RbSb in P2₁2₁2₁ by HSE06 -> average volume per atom 44 Å3/atom; vs observed: volume 42.17 Å³/atom (diffraction)
CdFe₂O₄ spinel ferrite by r²SCAN -> average volume per atom 12 Å3/atom